Crystal & Symmetry & Case & Functional & Remark & Result & lab value \\
\hline
triclinic Cu$_{20}$GeO$_{12}$(AsO$_4$)$_7$ & P1 & - & r²SCAN+U & - & volumetric mass density 5.33 g cm⁻³; decomposition energy ΔE$_d$ (compound minus competing phases) 20 meV atom⁻¹ & - \\
ZnO (zinc oxide) & - & (11-20)-oriented surface & DFT-r2SCAN & - & specific surface energy 1.2 J m⁻² & - \\
tetragonal PtCuAl$_4$ & P4/mmm & (101)-oriented surface & DFT-r2SCAN & - & electron work function 4.2 eV & - \\
Co2TiSn & P4/mmm & (210) surface & DFT-r2SCAN & - & electron work function 4.1 eV & - \\
rhombohedral Zr$_8$NbV$_{15}$O$_{56}$ & R3 & - & DFT-HSE06 & - & computed E$_{gap}$ 4.1 eV & - \\
MgZn2As2 & P-3m1 & (10-11) surface & HSE06, as a correction to r²SCAN+rVV10 & - & ionisation energy calculated with HSE06 4.20 eV; depth of the HSE06 conduction band edge below the vacuum level at the most stable surface 3.44 eV & - \\
monoclinic Ca$_2$CdTeO$_6$ & P2$_1$/c & - & r²SCAN+U, scaled to measurement & - & Mn²⁺ luminescence energy from r2SCAN+U 2.06 eV & - \\
monoclinic MgIn$_2$GeN$_4$ & Pc & - & r²SCAN+rVV10 & - & net magnetic moment μ 0.0 Bohr magnetons per atom & - \\
orthorhombic BaY$_2$ZnO$_5$ & Pnma & - & DFT-r2SCAN & - & volume 14 Å3/atom & volume 13.81 Å³/atom (diffraction) \\
tetragonal CuBe$_2$GaSe$_4$ & I-4 & - & DFT-HSE06 & - & computed E$_{gap}$ 2.5 eV & - \\
rhombohedral AgSn$_2$P & R-3m & (21-34)-oriented surface & DFT-r2SCAN & - & specific surface energy 0.5 J m⁻² & - \\
monoclinic AgHg$_2$InSe$_4$ & Cm & - & DFT-HSE06 & - & computed E$_g$^dir 0.20 eV; computed electronic band gap E$_g$ with SOC included 0.18 eV & - \\
orthorhombic Mg$_2$InSbN$_4$ & Pmn2$_1$ & - & the study of doping limits (r²SCAN+rVV10, against HSE06's band edges) & - & n-type doping limit below the CBM -0.009 eV; p-type Fermi-level pinning energy above the valence-band maximum 1.46 eV & - \\
trigonal PbCu$_2$SiS$_4$ & P3$_2$21 & - & DFT-PBEsol & - & modulus of elasticity in shear 28 GPa; Young modulus 73 GPa & - \\
AgZn2InTe4 & I-42m & - & DFT-HSE06 & - & computed E$_g$^dir 1.53 eV & - \\
monoclinic La$_3$BiS$_6$ & P2$_1$/m & - & the RPA on formation and cohesion (on r²SCAN's orbitals) & - & compound formation energy from RPA total energies -1.91 eV per atom & - \\
cubic Zn$_2$V$_2$O$_7$ (zinc pyrovanadate) & Fd-3m & - & DFT-r2SCAN & - & modulus of elasticity in shear 92 GPa; Young modulus 238 GPa & - \\
orthorhombic Ba$_3$Pb$_2$(BO$_3$)$_3$Br & C222$_1$ & - & r²SCAN+U ΔSCF, scaled to measurement & - & predicted lowest Ce³⁺ 4f → 5d excitation energy 3.91 eV & - \\
orthorhombic NdZn$_3$As$_3$ & Ama2 & neutral zinc vacancy, Zn-rich & DFT-r2SCAN & - & defect formation energy 1.1 eV & - \\
triclinic Pm$_{15}$AsSe$_8$O$_{48}$ & P1 & - & DFT-HSE06 & 4f levels left out & computed electronic band gap E$_g$ with SOC included 4.37 eV & - \\
AlSb (aluminum antimonide) & - & (110)-oriented surface & r²SCAN+rVV10 & - & CBM depth below vacuum (semi-local functional) 3.63 eV; VBM depth below vacuum (semi-local functional) 5.02 eV & electron affinity 3.6 eV (single crystal, (110) face, 300 K), ionisation energy 5.22 eV (single crystal, (110) face, 2e+17 carriers per cm³, 300 K, p-type, photoemission threshold) \\
tetragonal Nb$_2$OF$_5$ & I4/mmm & (310)-oriented surface & DFT-r2SCAN & - & specific surface energy 0.6 J m⁻² & - \\
Co2Ni14Si16C & P1 & no spin & DFT-r2SCAN & - & volume 12 Å3/atom & - \\
Na2MnCr2O6 & C2/m & (001) surface & r²SCAN+U & - & ionization potential (IP) 1.7 eV & - \\